First-principles data

* Ag2O4SiZn (space group Pc, #7): r²SCAN unit-cell parameter a 5.485 Å, b lattice parameter 5.447 Å, unit-cell parameter c 8.792 Å; vs experiment: a = 5.42 Å (powder X-ray diffraction, on the paper's own axes)
* AlCoIr2 (space group P-3m1, #164), substitutional iron impurity at the cobalt site (Fe_Co), 1 out of 8: GGA-PBE unit-cell parameter a 2.762 Å, unit-cell parameter c 8.265 Å, average distance from the impurity site to the 12 nearest atoms 2.695 Å, change in average atomic volume 0.203 %
* tetragonal platinous sulfide, substitutional nitrogen impurity at the sulfur site (N_S), biaxial ε∥ = -1% on (001), doping level 1/16: GGA-PBEsol unit-cell parameter a 3.439 Å, unit-cell parameter c 6.047 Å, average distance from the impurity site to the 4 nearest atoms 2.109 Å, change in average atomic volume -1.194 %
* AlCu (space group R-3m), Ga substituting for Al, 1 in 16: GGA-PBEsol unit-cell parameter a 2.744 Å, unit-cell parameter c 12.16 Å, average distance from the impurity site to the 12 nearest atoms 2.664 Å, change in average atomic volume 0.113 %
* HfZr2TiO8 (space group Cmmm), P substituting for O (next to 1 Hf and 2 Zr), 1 in 16: r²SCAN unit-cell parameter a 7.139 Å, b lattice parameter 6.738 Å, unit-cell parameter c 6.413 Å, average distance from the impurity site to the 3 nearest atoms 2.470 Å, change in average atomic volume 5.866 %
* ZrTi3Si8 (space group Cm): GGA-PBEsol unit-cell parameter a 7.131 Å, b lattice parameter 7.175 Å, unit-cell parameter c 7.081 Å
* Ge6Si5Sn (space group P3m1, #156): r²SCAN unit-cell parameter a 3.972 Å, unit-cell parameter c 19.75 Å
* AsNa2SbZn2 (space group P4mm, #99): GGA-PBEsol unit-cell parameter a 4.251 Å, unit-cell parameter c 7.237 Å
* AlInS3 (space group R-3, #148): GGA-PBEsol unit-cell parameter a 6.276 Å, unit-cell parameter c 17.07 Å
* CHfN2Ti2 (space group I4/mmm, #139), substitutional boron impurity at the carbon site (B_C), 1 out of 5: r²SCAN unit-cell parameter a 3.133 Å, unit-cell parameter c 13.02 Å, average distance from the impurity site to the 6 nearest atoms 2.224 Å, change in average atomic volume 0.764 %
* covellite CuS (space group P63/mmc), Sb substituting for Cu (3-fold site), 5.56% Sb: r²SCAN (remark: doubtful: the cell's symmetry or starting geometry may have kept it from a lower structure) unit-cell parameter a 3.852 Å, unit-cell parameter c 16.21 Å, average distance from the impurity site to the 3 nearest atoms 2.528 Å, change in average atomic volume 3.351 %
* normal spinel magnesium aluminium oxide: LDA unit-cell parameter a 8.023 Å, density ρ 3.659 g/cc, mean nearest-neighbour (NN) spacing 1.907 Å, Mg–neighbour distance averaged over the 4 closest atoms 1.924 Å; vs experiment: a = 8.083 Å (spinel, quenched from 1473 K, X-ray diffraction), density 3.55 g/cm³ (spinel, given as specific gravity)
* MnRb2S2 (space group Ibam, #72), substitutional copper impurity at the manganese site (Cu_Mn), 1 out of 6: r²SCAN (remark: not the ground state) unit-cell parameter a 6.986 Å, b lattice parameter 13.31 Å, unit-cell parameter c 6.357 Å, average distance from the impurity site to the 4 nearest atoms 2.378 Å, change in average atomic volume -1.461 %
* monoclinic ZrO2 (space group P21/c), Ti substituting for Zr, 1 in 8: GGA-PBEsol unit-cell parameter a 5.092 Å, b lattice parameter 5.170 Å, unit-cell parameter c 5.277 Å, average distance from the impurity site to the 7 nearest atoms 2.087 Å, change in average atomic volume -1.868 %
* PtSeTe (space group P3m1): GGA-PBEsol unit-cell parameter a 3.915 Å, unit-cell parameter c 4.933 Å
* CdHgS4Zn2 (space group P3m1, #156): r²SCAN unit-cell parameter a 3.970 Å, unit-cell parameter c 13.22 Å, density ρ 5.265 g/cc, mean nearest-neighbour (NN) spacing 2.407 Å, Zn–neighbour distance averaged over the 4 closest atoms 2.381 Å